We ran DFT (PBEsol) on Ge2Ru2ScSr in #99 and found that its resistivity times mean free path, ρλ (in the basal plane) is 22.10 10⁻¹⁶ Ω m², its resistivity times mean free path, ρλ (along c) is 25.72 10⁻¹⁶ Ω m², its Poisson's ratio (Hill average) is 0.268, its longitudinal speed of sound in a polycrystal is 4.169 km/s, its transverse speed of sound in a polycrystal is 2.346 km/s and its elastic Debye temperature is 283.2 K.

We ran r²SCAN+D3(BJ) on NO2 in #204 (at 1 GPa) (remark: without LO-TO splitting) and found that its top optical phonon is 1805 cm⁻¹. Experimentally, NO2 (Im-3) at ambient pressure has a highest zone-centre phonon of 1724 cm⁻¹ (Raman).

We ran SevenNet-l3i5 (machine-learned potential) on Ca2Cu4SeTe3 in #8 (at 1.5 GPa) and found that its lowest optical phonon at the zone centre (negative if imaginary) is 30.81 cm⁻¹.

We ran DFT (PBEsol) on Cl6HgNa2Pb in #146 (-1.5% [1-100] uniaxial strain) (remark: without LO-TO splitting) and found that its top optical phonon is 239 cm⁻¹.

We ran DFT (PBEsol) on Cu2HfMgTe4 in #121 (-3% (001) biaxial strain, out-of-plane dimension fixed) and found that its energy relative to the unstrained cell is 19.01 meV/atom and its mean in-plane stress, positive in tension is -3.735 GPa.

When Au3Hf2Li in #99 is calculated with DFT (PBEsol), the resistivity times mean free path, ρλ (in the basal plane) is 21.02 10⁻¹⁶ Ω m², the resistivity times mean free path, ρλ (along c) is 43.83 10⁻¹⁶ Ω m² and the Poisson's ratio (Hill average) is 0.387.

When AlNi3 in #225 is calculated with AM05, the density of states within about 0.2 eV of the Fermi level is 0.738 states/eV per atom and the mean Fermi velocity is 2.916 10⁵ m/s.

We ran r2SCAN meta-GGA on Mg2Sn3 in #166 and found that its volume is 24.7 Å³ per atom.

We ran r2SCAN meta-GGA on Al6CuLa in #123 and found that its density is 3.947 g/cm³, its mean distance to the nearest neighbour is 2.634 Å, its lattice constant a is 4.338 Å, its lattice constant c is 8.145 Å and its mean distance from the Cu site to its 8 nearest neighbours is 2.546 Å.

When La2NiZnC in P4/mmm is calculated with HSE06 hybrid DFT (remark: doubtful: a missing or small moment may come from starting with too little spin, or none), the density of states within about 0.2 eV of the Fermi level is 0.634 states/eV per atom.

When Al4Ga2LaPd in #123 is calculated with DFT (PBEsol), the resistivity at 300 K is 16.7 μΩ cm.

When Na2Fe2OTe2 in I4/mmm is calculated with HSE06 hybrid DFT, the largest spin moment on one atom is 3.537 μB.

When SZr in #129 (ε_biax = +1% in the (001) plane) is calculated with DFT-LDA, the density of states within about 0.2 eV of the Fermi level is 0.637 states/eV per atom, the energy relative to the unstrained cell is 3.416 meV/atom and the mean in-plane stress, positive in tension is 3.066 GPa.

We ran mBEEF on GaI4NaRb2 in #10 (at 4 GPa) and found that its calculated band gap is 3.40 eV.

When In6S2Se2Te5 in #12 is calculated with r²SCAN+D3(BJ), the energy of formation is -0.51 eV per atom.

We ran r2SCAN meta-GGA on Ag4CaPd in #216 (+1% (111) biaxial strain, out-of-plane dimension fixed) and found that its mean distance to the nearest neighbour is 2.890 Å, its shortest distance from Ca to its first shell of neighbours is 3.220 Å and its longest distance from Ca to its first shell of neighbours is 3.373 Å.